crystal & symmetry & method & remark & result & observed \\
\hline
Sr4Sn2MoO10 & P21/c & DFT (r2SCAN) & - & largest atomic moment 0.95 μB; magnetisation 0.00 T; lead of parallel spins over the best other order -65 meV per magnetic atom & - \\
Cu6 O8 Pt1 & P2/m & DFT (r2SCAN) & the magnetic order is undecided & largest atomic moment 0.54 μB; magnetisation 0.01 T; size of the spin polarisation at Fermi level 5 % & - \\
Zr30CoIn4CBi18 & P31m & DFT (r2SCAN) & - & largest atomic moment 0.74 μB; magnetisation 0.00 T; size of the spin polarisation at Fermi level 0.00 %; lead of parallel spins over the best other order -5.2 meV per magnetic atom & - \\
Co1 Fe4 Mn1 Sb4 & I-4 & DFT (r2SCAN) & the magnetic order is undecided & largest atomic moment 4.20 μB; magnetisation 1.09 T; size of the spin polarisation at Fermi level 37 %; lead of parallel spins over the best other order 2 meV per magnetic atom & - \\
MnIrSe & F-43m & DFT (r2SCAN) & - & largest atomic moment 3.85 μB; magnetisation 0.00 T; size of the spin polarisation at Fermi level 0.00 %; lead of parallel spins over the best other order -32 meV per magnetic atom & - \\
Cd2 Cr3 Ir1 S8 & Pmma & DFT (r2SCAN) & - & largest atomic moment 2.81 μB; magnetisation 0.00 T; lead of parallel spins over the best other order -3 meV per magnetic atom & - \\
Ge2 Mo1 O6 & C2/c & r²SCAN+U & - & largest atomic moment 1.07 μB; magnetisation 0.20 T; lead of parallel spins over the best other order 1 meV per magnetic atom & - \\
Al3 U1 & Pm-3m & DFT (r2SCAN) & - & largest atomic moment 2.31 μB; magnetisation 0.00 T; size of the spin polarisation at Fermi level 0.00 %; lead of parallel spins over the best other order -150 meV per magnetic atom & - \\
Ba6 Mn5 O42 P11 V2 & P1 & r²SCAN+U & the magnetic order is undecided & largest atomic moment 4.21 μB; magnetisation 0.11 T; lead of parallel spins over the best other order -2 meV per magnetic atom & - \\
O9 V5 & P-1 & r²SCANh & the magnetic order is undecided & largest atomic moment 1.42 μB; magnetisation 0.00 T; lead of parallel spins over the best other order -1 meV per magnetic atom & - \\
CmZn₁₅GaGe₁₅As₂₄P₈ & P1 & DFT (r2SCAN) & the magnetic order is undecided & largest atomic moment 6.62 μB; magnetisation 0.06 T; lead of parallel spins over the best other order -0.1 meV per magnetic atom & - \\
Y5W2O12 & C2/m & r²SCAN+U & the magnetic order is undecided & largest atomic moment 0.18 μB; magnetisation 0.05 T; lead of parallel spins over the best other order 0.0 meV per magnetic atom & - \\
Fe6 O32 Ti6 Zn11 & R-3m & r²SCAN+U & - & largest atomic moment 3.97 μB; magnetisation 0.00 T; lead of parallel spins over the best other order -12 meV per magnetic atom & - \\
Cu1 Ir7 La16 O48 & P-1 & DFT (r2SCAN) & the magnetic order is undecided & largest atomic moment 1.06 μB; magnetisation 0.00 T; size of the spin polarisation at Fermi level 0.00 %; lead of parallel spins over the best other order -5 meV per magnetic atom & - \\
Ga1 Pt6 U1 & Cmmm & DFT (r2SCAN) & the magnetic order is undecided & largest atomic moment 1.52 μB; magnetisation 0.13 T; size of the spin polarisation at Fermi level 62 %; lead of parallel spins over the best other order 1.1 meV per magnetic atom & - \\
Mg5 Mn1 O6 & C2/m & r²SCAN+U & - & largest atomic moment 4.22 μB; magnetisation 0.00 T; lead of parallel spins over the best other order -1 meV per magnetic atom & - \\
Ni13OsO14 & R-3 & r²SCAN+U & - & largest atomic moment 1.66 μB; magnetisation 0.09 T; lead of parallel spins over the best other order -95 meV per magnetic atom & - \\
Ag1 Cr8 Ir4 Mg2 Pd9 & P4/mmm & DFT (r2SCAN) & - & largest atomic moment 2.97 μB; magnetisation 0.00 T; size of the spin polarisation at Fermi level 0.00 %; lead of parallel spins over the best other order -274 meV per magnetic atom & - \\
LiNbO3-type NiTiO₃ & - & hybrid DFT (HSE06) & - & largest atomic moment 1.69 μB; magnetisation 0.00 T; lead of parallel spins over the best other order -6 meV per magnetic atom & NiTiO3 (R-3): ordered moment = 2.3 μB (for Ni, neutron diffraction); NiTiO3 (R-3): saturation moment per atom = 0.446 μB (in a saturating field, 1.5 K, pulsed-field magnetisation) \\
Co3 Sn2 Zr2 & Pn-3m & DFT (r2SCAN) & the magnetic order is undecided & largest atomic moment 1.17 μB; magnetisation 0.27 T; size of the spin polarisation at Fermi level 18 %; lead of parallel spins over the best other order 1 meV per magnetic atom & - \\
Au3 Cu1 Pa2 & Pmm2 & DFT (r2SCAN) & the magnetic order is undecided & largest atomic moment 0.96 μB; magnetisation 0.24 T; size of the spin polarisation at Fermi level 42 % & - \\
Cr4 Mo2 O9 & P-3c1 & r²SCAN+U & - & largest atomic moment 2.44 μB; magnetisation 0.00 T; lead of parallel spins over the best other order -143 meV per magnetic atom & - \\
Cu1 La1 Mo2 Ni2 O12 Sr2 & P2₁ & r²SCAN+U & - & largest atomic moment 1.69 μB; magnetisation 0.00 T; lead of parallel spins over the best other order -10 meV per magnetic atom & - \\
Fe1 N3 Ta2 & P6₃/mmc & DFT (r2SCAN) & - & largest atomic moment 3.60 μB; magnetisation 0.00 T; size of the spin polarisation at Fermi level 0.00 %; lead of parallel spins over the best other order -41 meV per magnetic atom & - \\
InIrO4 & P21/c & DFT (r2SCAN) & - & largest atomic moment 0.58 μB; magnetisation 0.00 T; size of the spin polarisation at Fermi level 0.00 %; lead of parallel spins over the best other order -66 meV per magnetic atom & - \\
B1 Cu15 Gd16 O48 & C2/m & DFT (r2SCAN) & the magnetic order is undecided & largest atomic moment 6.89 μB; magnetisation 0.73 T; size of the spin polarisation at Fermi level 27 % & - \\
Cu1 Hf1 Li1 Nd3 O28 S4 Te4 & P1 & r²SCAN+U & 4f moments left out; the magnetic order is undecided & largest atomic moment 0.73 μB; magnetisation 0.02 T; lead of parallel spins over the best other order 0.0 meV per magnetic atom & - \\
La2 Rh1 & R-3m & DFT (r2SCAN) & the magnetic order is undecided & largest atomic moment 0.04 μB; magnetisation 0.05 T; size of the spin polarisation at Fermi level 2 % & - \\
Co5 Mn2 Si12 & P4/mmm & DFT (r2SCAN) & - & largest atomic moment 3.04 μB; magnetisation 0.00 T; size of the spin polarisation at Fermi level 0.00 %; lead of parallel spins over the best other order -5 meV per magnetic atom & - \\
Ge3 Mn1 Nb2 Zr3 & Pmmn & DFT (r2SCAN) & - & largest atomic moment 3.39 μB; magnetisation 0.00 T; size of the spin polarisation at Fermi level 0.00 %; lead of parallel spins over the best other order -102 meV per magnetic atom & - \\
Be2 Cu2 Ni1 & P4/mmm & DFT (r2SCAN) & the magnetic order is undecided & largest atomic moment 0.19 μB; magnetisation 0.00 T; size of the spin polarisation at Fermi level 0.00 %; lead of parallel spins over the best other order 0.0 meV per magnetic atom & - \\
Al1 Co2 Pa1 & Fm-3m & DFT (r2SCAN) & - & largest atomic moment 1.32 μB; magnetisation 0.37 T; size of the spin polarisation at Fermi level 67 %; lead of parallel spins over the best other order 131 meV per magnetic atom & - \\